Simulation summary

| Compound | Space group | System | Method | Remark | Result | experimental value |
|---|---|---|---|---|---|---|
| intermetallic CrAu<sub>2</sub> | Pnma | at a pressure of 3 GPa | hybrid DFT (HSE06) | - | theoretical electronic band gap 0.00 eV | - |
| Hg<sub>2</sub>Cd<sub>6</sub>S<sub>7</sub>Se | P3m1 | - | SevenNet-0 (machine-learned potential) | - | average volume per atom 27.0 Å³ per atom | - |
| TaV2S3Se3 | Cm | on the lattice of TaMo2S3Se3 | r2SCAN+D3(BJ) | - | net spin moment 0.32 μB per atom | - |
| Ta<sub>2</sub>Se<sub>5</sub> (tantalum selenide) | Pmmn | - | r2SCAN+D3(BJ) | - | average volume per atom 31.9 Å³ per atom | - |
| CZGS | Ama2 | (001) in-plane biaxial strain of -1% | DFT (PBEsol) | - | median photon energy of the optical transitions 3.805 eV; strain-induced change in total energy 1.227 meV/atom; ⟨σ<sub>∥</sub>⟩ (tension positive) -1.003 GPa | - |
| C32H22O2 | P21/c | - | DFT-LDA | doubtful | electron band mass 1.89 m_0 | - |
| Ca<sub>3</sub>TaO<sub>6</sub> (calcium tantalum oxide) | C2/m | (100) in-plane biaxial strain of +4.5% | MACE-MPA-0 (machine-learned potential) | - | strain-induced change in total energy 31.18 meV/atom; ⟨σ<sub>∥</sub>⟩ (tension positive) 7.534 GPa | - |
| RbKC2O2 | Cmcm | -3% uniaxial strain along [010] | hybrid DFT (HSE06) | doubtful | directionally averaged hole effective mass (harmonic mean) 2.494 m_0 | - |
| BaPbSnO<sub>4</sub> (barium lead tin oxide) | Cmc2<sub>1</sub> | - | DFT (PBEsol) | - | average volume per atom 15.9 Å³ per atom | - |
| tungsten mononitride | P6<sub>3</sub>mc | (0001) in-plane biaxial strain of -0.8% | DFT (PBEsol) | doubtful | strain-induced change in total energy 2.544 meV/atom | - |
| intermetallic Co<sub>2</sub>NiAl<sub>5</sub> | R-3m | - | PBEsol+DMFT | - | max. long-lived d moment (PM state) 0.664 μ_B; largest instantaneous d-shell moment m<sub>inst</sub> 1.527 μ_B; mass enhancement factor 2.041 | - |
| intermetallic LuGaSn<sub>2</sub> | P4/nmm | - | DFT (PBEsol) | - | theoretical electronic band gap 0.00 eV | - |
| intermetallic Ir<sub>2</sub>NiSn | P4/mmm | - | DFT (PBEsol) | - | average volume per atom 14.5 Å³ per atom | - |
| intermetallic Sr<sub>2</sub>Zn<sub>4</sub>Ga<sub>3</sub>Sn | P-4m2 | - | MN15-L | - | average DOS within approximately ±0.2 eV of the Fermi level 0.353 states/eV per atom | - |
| C2Cl4N3P | Cmcm | +0.75% biaxial strain in the (010) plane | DFT-LDA | - | average volume per atom 17.9 Å³ per atom | - |
| Ag3TlGa2Te6 | I-4 | - | OFR2 | doubtful: the gap is so narrow that the bands may be crossed or inverted | theoretical minimum direct band gap 0.103 eV | - |
| C<sub>4</sub>H<sub>8</sub>N<sub>2</sub>O<sub>2</sub>Se | P-1 | - | HSE06+D3 | - | theoretical electronic band gap 3.40 eV | - |
| carbon dioxide | Pnma | at a pressure of 1 GPa | rVV10 | without LO-TO splitting | highest phonon wavenumber at q = 0 (without LO–TO splitting) 2326 cm^-1 | CO2 (alpha-CO2 (cubic), Pa-3): highest zone-centre phonon = 2344 cm⁻¹ (film, 65 K, infrared transmission spectroscopy) |
| In<sub>3</sub>GaTeS<sub>3</sub> | Pm | (001) in-plane biaxial strain of -1% | DFT (r2SCAN) | - | maximum first-shell bond length around gallium 2.702 Å; strain perpendicular to the (001) plane 0.370 % | - |
| Ag3AsO3 | R3c | +1.5% biaxial strain in the (0001) plane, other dimensions held | hybrid DFT (HSE06) | - | theoretical minimum direct band gap 3.196 eV | - |
| WMoSi<sub>3</sub>C<sub>5</sub> | R3m | -4.5% (0001) biaxial strain, out-of-plane dimension fixed | MACE-MPA-0 (machine-learned potential) | - | strain-induced change in total energy 66.47 meV/atom; ⟨σ<sub>∥</sub>⟩ (tension positive) -23.52 GPa | - |
| InGa<sub>3</sub>N<sub>3</sub>Sb | Cm | (001) in-plane biaxial strain of -1.2% | DFT (r2SCAN) | - | maximum first-shell bond length around indium 2.498 Å; strain perpendicular to the (001) plane 1.320 % | - |
| SrCuSF | P4/nmm | - | TPSS | - | theoretical minimum direct band gap 1.567 eV | band gap = 3.1 eV |
| GdSH | P-6m2 | - | hybrid DFT (HSE06) | doubtful: it includes the strain energy of another functional's geometry | E<sub>f</sub> -1.66 eV/atom | - |